Calculated properties

Ba2ZnWO6 [Fm-3m, no. 225] by GW (G0W0@PBEsol) -> computed minimum direct energy gap 4.539 eV
brookite TiO2 [Pbca, no. 61], +3.6% [010]/[001] shear strain by GFN1-xTB (tight binding) -> computed VBM–CBM gap 2.06 eV [experiment: unstrained TiO2 (brookite, Pbca): band gap = 3.2 eV (direct)]
Sc2YInN4 [Pmm2, no. 25] by DFT (PBEsol) -> direction-averaged hole mass m_h (harmonic mean) 0.364 m₀, Hill shear modulus 124.4 GPa, aggregate Young's modulus Y (VRH) 306.0 GPa, polycrystalline Poisson's ratio ν (Hill average) 0.230, aggregate compressional wave velocity V_P 7.769 km/s
K2TaVO6 [P4/mmm] by MACE-MPA-0 (machine-learned potential) -> lowest optical phonon frequency at Γ (imaginary shown as negative) -453.3 cm⁻¹
CdHgPCl [Pmm2, no. 25] by HSE06@PBE -> computed VBM–CBM gap 1.61 eV
Ti4NbN5 [C2/m, no. 12], (010) biaxial strain, ε = +2% by SevenNet-l3i5 (machine-learned potential) -> ΔE vs. the undeformed cell 11.98 meV atom⁻¹, ⟨σ_∥⟩ (tension positive) 9.767 GPa
TaN [P63/mmc, no. 194], constrained to the MoN lattice by SCAN -> near-Fermi-level density of states (DOS, window half-width ≈ 0.2 eV) 0.190 states/eV per atom
AgI [Fm-3m] by GFN1-xTB (tight binding) (remark: without LO-TO splitting) -> ω_max(Γ) 52 cm⁻¹ [experiment: AgI (P63mc): highest zone-centre phonon = 112 cm⁻¹ (nanostructure, Raman scattering)]